GGA-PBEsol gives PdSiF₆ (R-3m) (remark: doubtful) a volumetric mass density of 2.295 g/cm3, a length of lattice vector a of 10.64 Å and a Si-site bond length averaged over the 12 nearest neighbours of 2.873 Å.
HSE06 hybrid DFT gives LaY₃Te₄F₄ (P2/m) a volumetric mass density of 5.422 g/cm3, an average nearest-neighbour interatomic distance of 2.735 Å, a length of lattice vector a of 7.275 Å, a b lattice parameter of 4.188 Å, a unit cell dimension c of 10.26 Å and a lattice parameter β (conventional cell) of 103.7 degrees.
r2SCAN meta-GGA gives In₄NP₂As (Pm) a volumetric mass density of 5.405 g/cm3, an average nearest-neighbour interatomic distance of 2.378 Å, a length of lattice vector a of 6.612 Å, a b lattice parameter of 4.029 Å, a unit cell dimension c of 7.038 Å and a lattice parameter β (conventional cell) of 90.38 degrees.
rVV10 gives VSnS₃Se (P3m1) a volumetric mass density of 4.385 g/cm3, an average nearest-neighbour interatomic distance of 2.528 Å, a length of lattice vector a of 3.584 Å, a unit cell dimension c of 11.74 Å and a Sn-site bond length averaged over the 6 nearest neighbours of 2.581 Å.
r2SCAN meta-GGA predicts that MgZnAl intermetallic (F-43m) has a volumetric mass density of 3.368 g/cm3, an average nearest-neighbour interatomic distance of 2.653 Å, a length of lattice vector a of 6.128 Å and an Al-site bond length averaged over the 4 nearest neighbours of 2.653 Å.
HSE06 hybrid DFT predicts that lanthanum yttrium oxide (LaYO₃) (Imma) has a volumetric mass density of 5.963 g/cm3, an average nearest-neighbour interatomic distance of 2.256 Å, a length of lattice vector a of 5.996 Å, a b lattice parameter of 8.675 Å, a unit cell dimension c of 5.906 Å and an Y-site bond length averaged over the 6 nearest neighbours of 2.254 Å.
r2SCAN meta-GGA predicts that iron nitride (Fe₃N) (P6₃22) has a volumetric mass density of 7.419 g/cm3, an average nearest-neighbour interatomic distance of 1.911 Å, a length of lattice vector a of 4.676 Å, a unit cell dimension c of 4.292 Å and a Fe-site bond length averaged over the 2 nearest neighbours of 1.911 Å. In the lab, it shows a density of 7.353 g/cm³ (X-ray density) and a = 4.693, c = 4.371 Å (ε).
HSE06 hybrid DFT gives calcium aluminum gallium oxide (Ca₄AlGa₃O₁₀) (Fmm2) a volumetric mass density of 4.245 g/cm3, an average nearest-neighbour interatomic distance of 1.945 Å, a length of lattice vector a of 7.902 Å, a b lattice parameter of 14.37 Å, a unit cell dimension c of 7.667 Å and an average distance between Al and its 4 nearest neighbours of 1.780 Å.
r2SCAN meta-GGA predicts that Hf₃TiC₂Si₂ (P3m1) has a volumetric mass density of 9.286 g/cm3, an average nearest-neighbour interatomic distance of 2.360 Å, a length of lattice vector a of 3.220 Å, a unit cell dimension c of 13.21 Å and a Ti-site bond length averaged over the 3 nearest neighbours of 2.175 Å.
r2SCAN meta-GGA predicts that Ca2PdSi (Amm2) has a volumetric mass density of 3.590 g/cm3, an average nearest-neighbour interatomic distance of 2.687 Å, a length of lattice vector a of 4.362 Å, a b lattice parameter of 4.570 Å, a unit cell dimension c of 9.959 Å and a Pd-site bond length averaged over the 2 nearest neighbours of 2.384 Å.
r2SCAN meta-GGA gives Zr₄CN₃ (Cmmm) a volumetric mass density of 7.054 g/cm3, an average nearest-neighbour interatomic distance of 2.300 Å, a length of lattice vector a of 6.537 Å, a b lattice parameter of 9.236 Å, a unit cell dimension c of 3.267 Å and a Zr-site bond length averaged over the 6 nearest neighbours of 2.310 Å.
r2SCAN meta-GGA predicts that LaAgOS (P4/nmm) has a volumetric mass density of 6.518 g/cm3, an average nearest-neighbour interatomic distance of 2.528 Å, a length of lattice vector a of 4.066 Å, a unit cell dimension c of 9.086 Å and an Ag-site bond length averaged over the 4 nearest neighbours of 2.679 Å. Measurements on it find a density of 6.3 g/cm³ (directly measured, not from X-ray cell, measured density) and a = 4.05, c = 9.039 Å (single crystal, single-crystal X-ray diffraction).
HSE06 hybrid DFT predicts that Ca4SnPbTe6 (C2/m) has a volumetric mass density of 5.250 g/cm3, an average nearest-neighbour interatomic distance of 3.189 Å, a length of lattice vector a of 7.843 Å, a b lattice parameter of 13.65 Å, a unit cell dimension c of 7.844 Å and a lattice parameter β (conventional cell) of 109.4 degrees.
r2SCAN meta-GGA gives Cu₅In intermetallic (P-6m2) a volumetric mass density of 8.832 g/cm3, an average nearest-neighbour interatomic distance of 2.545 Å, a length of lattice vector a of 2.753 Å, a unit cell dimension c of 12.39 Å and a Cu-site bond length averaged over the 12 nearest neighbours of 2.660 Å.
r2SCAN meta-GGA predicts that Cd₅SSe₄ (R3m) has a volumetric mass density of 5.373 g/cm3, an average nearest-neighbour interatomic distance of 2.620 Å, a length of lattice vector a of 4.300 Å, a unit cell dimension c of 52.70 Å and a Cd-site bond length averaged over the 4 nearest neighbours of 2.634 Å.
r2SCAN+rVV10 predicts that Ge₂Y₂S₅ (P-3m1) has a volumetric mass density of 3.900 g/cm3, an average nearest-neighbour interatomic distance of 2.675 Å, a length of lattice vector a of 3.935 Å, a unit cell dimension c of 15.35 Å and an Y-site bond length averaged over the 6 nearest neighbours of 2.754 Å.
r2SCAN meta-GGA predicts that Ba₄Sn₂SeS₇ (P1) has a volumetric mass density of 4.198 g/cm3, an average nearest-neighbour interatomic distance of 2.623 Å, a length of lattice vector a of 7.167 Å, a b lattice parameter of 7.196 Å, a unit cell dimension c of 8.822 Å and a Sn-site bond length averaged over the 4 nearest neighbours of 2.408 Å.
HSE06 hybrid DFT gives Rb3P (P63/mmc) a volumetric mass density of 2.916 g/cm3, an average nearest-neighbour interatomic distance of 3.466 Å, a length of lattice vector a of 5.985 Å, a unit cell dimension c of 10.55 Å and an average distance from the Rb site to the atoms in its nearest-neighbour shell of 3.797 Å.
GGA-PBEsol gives lutetium indium selenide (LuInSe₂) (R-3m) a volumetric mass density of 7.082 g/cm3, an average nearest-neighbour interatomic distance of 2.898 Å, a length of lattice vector a of 3.986 Å, a unit cell dimension c of 22.88 Å and a Lu-site bond length averaged over the 6 nearest neighbours of 2.797 Å.
r2SCAN meta-GGA predicts that cesium mercury antimonide (CsHgSb) (R3m) has a volumetric mass density of 5.858 g/cm3, an average nearest-neighbour interatomic distance of 3.087 Å, a length of lattice vector a of 4.872 Å, a unit cell dimension c of 18.83 Å and a Hg-site bond length averaged over the 3 nearest neighbours of 2.831 Å.
r2SCAN meta-GGA gives MgLi₂SnSe₃Te (Cm) a volumetric mass density of 3.978 g/cm3, an average nearest-neighbour interatomic distance of 2.570 Å, a length of lattice vector a of 8.520 Å, a b lattice parameter of 8.377 Å, a unit cell dimension c of 7.407 Å and a lattice parameter β (conventional cell) of 124.6 degrees.
r2SCAN meta-GGA gives ZrSi4C5 (I-4) a volumetric mass density of 3.841 g/cm3, an average nearest-neighbour interatomic distance of 1.917 Å, a length of lattice vector a of 7.082 Å, a unit cell dimension c of 4.545 Å and a Zr-site bond length averaged over the 4 nearest neighbours of 2.168 Å.
GGA-PBEsol predicts that hexagonal Li₃P (P6₃/mmc) has a volumetric mass density of 1.500 g/cm3, an average nearest-neighbour interatomic distance of 2.458 Å, a length of lattice vector a of 4.201 Å, a unit cell dimension c of 7.505 Å and an average distance from the Li site to the atoms in its nearest-neighbour shell of 2.669 Å. Experimentally, Li3P (P63/mmc) has a density of 1.43 g/cm³ (hexagonal) and a = 4.264, c = 7.579 Å (Na3As type).
r2SCAN meta-GGA gives Hf₃TaCN₃ (P3m1) a volumetric mass density of 13.86 g/cm3, an average nearest-neighbour interatomic distance of 2.225 Å, a length of lattice vector a of 3.121 Å, a unit cell dimension c of 10.94 Å and a Ta-site bond length averaged over the 6 nearest neighbours of 2.222 Å.
r2SCAN meta-GGA predicts that lead tin selenide (PbSn₂Se₃) (Immm) has a volumetric mass density of 6.745 g/cm3, an average nearest-neighbour interatomic distance of 3.008 Å, a length of lattice vector a of 4.289 Å, a b lattice parameter of 6.072 Å, a unit cell dimension c of 12.88 Å and a Se-site bond length averaged over the 6 nearest neighbours of 3.036 Å.
r2SCAN meta-GGA predicts that Sn₂CGe (I-42d) has a volumetric mass density of 6.196 g/cm3, an average nearest-neighbour interatomic distance of 2.331 Å, a length of lattice vector a of 5.621 Å, a unit cell dimension c of 10.93 Å and a Sn-site bond length averaged over the 2 nearest neighbours of 2.236 Å.
r2SCAN meta-GGA predicts that Mg3Zn3Se5Te (P3m1) has a volumetric mass density of 4.295 g/cm3, an average nearest-neighbour interatomic distance of 2.516 Å, a length of lattice vector a of 4.162 Å, a unit cell dimension c of 20.40 Å and a Zn-site bond length averaged over the 4 nearest neighbours of 2.539 Å.
r2SCAN meta-GGA gives LiZrPtGa (F-43m) (+4.5% biaxial strain in the (001) plane) a volumetric mass density of 9.217 g/cm3, an average nearest-neighbour interatomic distance of 2.774 Å, a shortest Zr–neighbor distance in the first coordination shell of 2.774 Å, a maximum distance from Zr to its first-shell neighbors of 2.774 Å and a relative change in the (001) interplanar spacing of -4.554 %.
r2SCAN meta-GGA predicts that copper zinc lead sulfide (Cu₂ZnPbS₄) (I-4) has a volumetric mass density of 5.309 g/cm3, an average nearest-neighbour interatomic distance of 2.335 Å, a length of lattice vector a of 5.488 Å, a unit cell dimension c of 10.97 Å and a Pb-site bond length averaged over the 4 nearest neighbours of 2.591 Å.
r2SCAN meta-GGA gives MnAl intermetallic (Pm-3m) ((110)-plane biaxial strain: -1.6%) a volumetric mass density of 4.996 g/cm3, an average nearest-neighbour interatomic distance of 2.588 Å, a shortest Al–neighbor distance in the first coordination shell of 2.588 Å, a maximum distance from Al to its first-shell neighbors of 2.623 Å and a relative change in the (110) interplanar spacing of 0.428 %. In the lab, unstrained MnAl (τ (L1_0), P4/mmm) shows a density of 5.2 g/cm³.
HSE06 hybrid DFT predicts that sodium mercury telluride (Na₂HgTe) (Fm-3m) has a volumetric mass density of 5.566 g/cm3, an average nearest-neighbour interatomic distance of 3.310 Å, a length of lattice vector a of 7.643 Å and a Na-site bond length averaged over the 8 nearest neighbours of 3.310 Å.
r2SCAN meta-GGA gives magnesium beryllium cadmium telluride (MgBe₄CdTe₆) (P3) a volumetric mass density of 4.931 g/cm3, an average nearest-neighbour interatomic distance of 2.508 Å, a length of lattice vector a of 7.250 Å, a unit cell dimension c of 6.941 Å, an average distance between Be and its 4 nearest neighbours of 2.498 Å and an average distance between Mg and its 4 nearest neighbours of 2.729 Å.